First-principles data

* monoclinic BrCu3I2 in Cm, atomic ordering with Cm symmetry: PET-MAD-S 1.6 (machine-learned potential) G_Hill 13.93 GPa, Young's modulus E in the Hill approximation 38.11 GPa, highest zone-center phonon frequency of the computed cell 167.6 cm⁻¹, energy relative to the Imm2 ordering 3.031 meV per atom
* Hg4Se3Te in Pmm2: PET-MAD-S 1.6 (machine-learned potential) G_Hill 12.10 GPa, Young's modulus E in the Hill approximation 33.21 GPa, ν (Hill average) 0.373, polycrystalline longitudinal elastic wave velocity v_l 2.769 km/s, transverse elastic wave velocity in the polycrystal 1.248 km/s, Debye temperature from elastic constants 133.1 K
* rhombohedral As2In5P2Sb in R3m: MACE-MPA-0+D3(BJ) (machine-learned potential) G_Hill 20.13 GPa, Young's modulus E in the Hill approximation 54.17 GPa, C11 92.38 GPa, C12 44.03 GPa, C13 38.40 GPa, C33 99.02 GPa
* cubic Ba2O6PbSn in Fm-3m: DFT (PBEsol) G_Hill 79.62 GPa, Young's modulus E in the Hill approximation 198.2 GPa, C11 252.1 GPa, C12 68.29 GPa, C44 72.33 GPa, ν (Hill average) 0.245
* cubic IO4Rb in F-43m: AM05 G_Hill 3.10 GPa, Young's modulus E in the Hill approximation 8.37 GPa, C11 12.05 GPa, C12 8.04 GPa, C44 4.14 GPa
* Ga2CO in P-6m2: MACE-MPA-0 (machine-learned potential) G_Hill 53.60 GPa, Young's modulus E in the Hill approximation 145.0 GPa, C11 222.5 GPa, C12 143.6 GPa, C13 132.7 GPa, C33 210.1 GPa
* trigonal CoCuSn2Ti2 in P3m1: PET-OMat-S (machine-learned potential) G_Hill 43.02 GPa, Young's modulus E in the Hill approximation 113.5 GPa, C11 191.8 GPa, C12 107.7 GPa, C13 81.36 GPa, C33 99.08 GPa
* orthorhombic AlGaNP in Pmm2: PET-OMat-S (machine-learned potential) G_Hill 65.84 GPa, Young's modulus E in the Hill approximation 164.8 GPa, ν (Hill average) 0.252, Vickers hardness (empirical model) 9.942 GPa, polycrystalline longitudinal elastic wave velocity v_l 7.228 km/s, transverse elastic wave velocity in the polycrystal 4.165 km/s
* corundum-type gallium oxide: DFT (PBE) G_Hill 86.71 GPa, Young's modulus E in the Hill approximation 227.2 GPa, C11 351.8 GPa, C12 161.1 GPa, C13 113.7 GPa [experimental value: Ga2O3 (R-3c): Young's modulus = 283.4 GPa (film, (0001) face, nanoindentation); Ga2O3 (β, C2/m): shear modulus = 88 GPa (Voigt average from measured single-crystal stiffnesses)]
* rhombohedral AsLi2O6Ta in R-3: PET-OMat-S (machine-learned potential) G_Hill 112.4 GPa, Young's modulus E in the Hill approximation 273.6 GPa, C11 293.2 GPa, C12 52.64 GPa, C13 115.4 GPa, C33 305.0 GPa
* VWMoSi6 in Fmm2: PET-MAD-S 1.6 (machine-learned potential) G_Hill 170.7 GPa, Young's modulus E in the Hill approximation 394.8 GPa
* tetragonal Ag3Al4Ti7 in P4mm: MACE-MPA-0 (machine-learned potential) G_Hill 56.81 GPa, Young's modulus E in the Hill approximation 148.4 GPa, C11 196.0 GPa, C12 73.13 GPa, C13 107.9 GPa, C33 179.1 GPa
* trigonal Hg3SeTe2 in P3m1, at the lattice parameters of Cd3SeTe2: DFT (PBE) (remark: doubtful) G_Hill 11.61 GPa, Young's modulus E in the Hill approximation 31.81 GPa, C11 59.40 GPa, C12 34.31 GPa, C13 27.85 GPa, C33 67.09 GPa
* monoclinic AgCs4F5 in C2/m: SevenNet-l3i5 (machine-learned potential) G_Hill 5.05 GPa, Young's modulus E in the Hill approximation 11.98 GPa, ν (Hill average) 0.186, polycrystalline longitudinal elastic wave velocity v_l 1.817 km/s, transverse elastic wave velocity in the polycrystal 1.129 km/s, Debye temperature from elastic constants 118.2 K
* Zn2PBr in R3m: PBE+D3(BJ) (remark: doubtful) G_Hill 13.48 GPa, Young's modulus E in the Hill approximation 36.04 GPa, C11 93.31 GPa, C12 51.53 GPa, C13 11.25 GPa, C33 42.29 GPa
* trigonal S2ScTa in P-3m1: SevenNet-l3i5 (machine-learned potential) G_Hill 70.19 GPa, Young's modulus E in the Hill approximation 177.8 GPa, C11 187.1 GPa, C12 81.64 GPa, C13 86.90 GPa, C33 277.8 GPa